DFT results

1. CaZnOS [P63mc]: HSE06 calculated band gap 3.96 eV; vs measured: optical gap = 4.5 eV (the peak of the host exciton's band, not its onset, at 10 K, by luminescence excitation spectroscopy, on a powder)
2. rock salt europium monoselenide: HSE06+D3 calculated band gap 0.59 eV; vs measured: band gap = 1.8 eV (NaCl structure, 4f7 to 4f6(5d6s)1 gap)
3. Fe2B2O5 [P-1]: optB88-vdW calculated band gap 0.22 eV; vs measured: band gap = 3.6 eV (absorption edge from diffuse reflectance)
4. vacancy-ordered double perovskite cesium hexabromostannate(IV): B3LYP calculated band gap 2.86 eV
5. Ba6BiB3S12 [P2_1/c, no. 14], geometry from r2SCAN plus rVV10 nonlocal correlation: LC-ωPBE calculated band gap 8.23 eV
6. rock-salt BaTe [Fm-3m]: HSEsol calculated band gap 2.18 eV
7. BGSe (BaGa4Se7) [Pc, no. 7]: B3LYP calculated band gap 2.58 eV; vs measured: band gap = 2.73 eV
8. ytterbium(II) telluride (YbTe) [Fm-3m, no. 225], geometry from r2SCAN plus rVV10 nonlocal correlation: HISS calculated band gap 1.37 eV; vs measured: band gap = 2.0 eV
9. hexagonal Na3Sb [P63/mmc], on the r2SCAN+rVV10 structure: HSE06 with spin-orbit coupling calculated band gap 0.84 eV; vs measured: band gap = 1.1 eV (α)
10. Bi2Hg3S2Cl8 [C2/m, no. 12], geometry from r2SCAN plus rVV10 nonlocal correlation: HSE06 calculated band gap 4.05 eV; vs measured: band gap = 3.26 eV (optical measurement)
11. PbVO3Cl [Pnma, no. 62], geometry from r2SCAN plus rVV10 nonlocal correlation: DD-RSH-CAM with spin-orbit coupling calculated band gap 3.94 eV; vs measured: band gap = 2.25 eV (powder, diffuse reflectance)
12. mixed-valence perovskite CsAuBr3, geometry from r2SCAN plus rVV10 nonlocal correlation: GLLB-SC calculated band gap 0.70 eV; vs measured: band gap = 1.6 eV
13. scheelite lithium gadolinium tetrafluoride: PBE+D3 calculated band gap 4.76 eV
14. half-Heusler TiNiSn [F-43m]: rev-vdW-DF2 calculated band gap 0.45 eV
15. Hg3AsS4Br [P6_3mc, no. 186]: optB86b-vdW calculated band gap 1.36 eV; vs measured: optical gap = 2.43 eV (taken as an indirect gap, at room temperature, from a Tauc plot of absorption, on a single crystal)
16. chalcostibite CuSbS2 [Pnma], on the r2SCAN+rVV10 structure: HISS calculated band gap 1.94 eV; vs measured: band gap = 1.5 eV (direct, p-type)